{"compound": "Na2Mg2Si2O7", "space_group": "P-31m, no. 162", "method": "DFT-PBEsol", "enthalpy of formation [eV atom⁻¹]": -2.63}
{"compound": "La2PdSi", "space_group": "Amm2, no. 38", "method": "r²SCAN+SOC", "enthalpy of formation [eV atom⁻¹]": -0.82}
{"compound": "YScCuNi", "space_group": "F-43m", "method": "DFT-PBEsol", "enthalpy of formation [eV atom⁻¹]": -0.31}
{"compound": "BiGa3Se6", "space_group": "Pm, no. 6", "method": "rVV10", "enthalpy of formation [eV atom⁻¹]": -0.43}
{"compound": "LiRh2Al", "space_group": "Fm-3m, no. 225", "method": "DFT (LDA)", "enthalpy of formation [eV atom⁻¹]": -0.66}
{"compound": "Pb5SnS5Se", "space_group": "P3m1, no. 156", "method": "DFT-PBEsol", "enthalpy of formation [eV atom⁻¹]": -0.54}
{"compound": "ScAgS2", "space_group": "P-3m1, no. 164", "method": "PET-OMAD-S (machine-learned potential)", "enthalpy of formation [eV atom⁻¹]": -1.26}
{"compound": "Ta5NbN6", "space_group": "I4/mmm", "method": "r²SCAN+SOC", "enthalpy of formation [eV atom⁻¹]": -0.82}
{"compound": "Mg4ZnCdS6", "space_group": "C2/m", "method": "DFT-PBEsol", "enthalpy of formation [eV atom⁻¹]": -1.17}
{"compound": "Ba2Mg2Al5Ga", "space_group": "C222", "method": "r²SCAN+D3(BJ)-ATM", "enthalpy of formation [eV atom⁻¹]": -0.24}
{"compound": "HfPtPdCu", "space_group": "I-4m2, no. 119", "method": "RPA@r²SCAN", "enthalpy of formation [eV atom⁻¹]": -0.79}
{"compound": "AuCu", "space_group": "Pm-3m, no. 221", "method": "PET-OMat-S (machine-learned potential)", "enthalpy of formation [eV atom⁻¹]": -0.06, "experiment": "AuCu (P4/mmm): formation enthalpy = -18 kJ/mol"}
{"compound": "Al5Sb3O3", "space_group": "Pmm2", "method": "DFT-HSE06", "enthalpy of formation [eV atom⁻¹]": -1.17}
{"compound": "ZrNbMoIr", "space_group": "F-43m, no. 216", "method": "DFT (LDA)", "enthalpy of formation [eV atom⁻¹]": -0.44}
{"compound": "Zr2SnS3Se3", "space_group": "P3m1, no. 156", "method": "HSE06+D3(BJ)", "remark": "doubtful: it includes the strain energy of another functional's geometry", "enthalpy of formation [eV atom⁻¹]": -1.27}
{"compound": "ScYO2", "space_group": "R-3m, no. 166", "method": "DFT-PBEsol", "enthalpy of formation [eV atom⁻¹]": -2.89}
{"compound": "Ta6CN2", "space_group": "P312, no. 149", "method": "DFT-r2SCAN", "enthalpy of formation [eV atom⁻¹]": -0.94}
{"compound": "LaYO2H2", "space_group": "P-4m2", "system": "1 + 1 superlattice", "method": "RPA@r²SCAN", "enthalpy of formation [eV atom⁻¹]": -2.39}
{"compound": "Pt2Si2SO5", "space_group": "Cm, no. 8", "method": "DFT-HSE06", "remark": "doubtful: it includes the strain energy of another functional's geometry", "enthalpy of formation [eV atom⁻¹]": -1.37}
{"compound": "KNaMg2P2", "space_group": "P4mm, no. 99", "method": "DFT (LDA)", "enthalpy of formation [eV atom⁻¹]": -0.67}
{"compound": "Ba6ZrSe6S2", "space_group": "I4/mmm", "method": "DFT-r2SCAN", "enthalpy of formation [eV atom⁻¹]": -2.23}
{"compound": "V2Co3Al", "space_group": "P4/mmm, no. 123", "method": "WC", "remark": "doubtful: it includes the strain energy of another functional's geometry", "enthalpy of formation [eV atom⁻¹]": -0.29}
{"compound": "Li2Be2PBi", "space_group": "P4mm, no. 99", "method": "WC", "enthalpy of formation [eV atom⁻¹]": -0.27}
{"compound": "MgLaNS", "space_group": "P4/mmm, no. 123", "method": "RPA@r²SCAN", "enthalpy of formation [eV atom⁻¹]": -1.42}